Computed values

Compound	Symmetry	Case	Theory	Electron affinity [eV]	experimental value
zinc telluride	F-43m	(110) slab, 19.7 Å film	r2SCAN	3.51	ZnTe (cubic, F-43m): electron affinity 3.5 eV
o-hafnium oxide	Pca2_1	(100) slab, 13.2 Å film	LDA	3.29	HfO2 (phase not stated): electron affinity 2.7 eV
zinc-blende ZnS	F-43m	(110) surface, 9.5 Å film	r2SCAN+rVV10	3.39	electron affinity 3.8 eV ((110) face, photoemission ionisation energy minus band gap)
Ga2Al2P3Cl3	-	(100) film, about 10 Å thick (on the ordered crystal's own axes)	PBE	4.17	-
Sn3GeSe8	P-3m1	sheet, 2 layers	PBE+D3(BJ)	5.55	-
ordered GeS0.25Se0.75	-	isolated sheet	HSE06	3.11	-
ordered PbS0.5Se0.5	P4mm	(110) slab, 9.2 Å film	LDA	4.09	-
Sn2MgBr6	P-31m	(10-10) slab, 12.2 Å film	LDA	4.14	-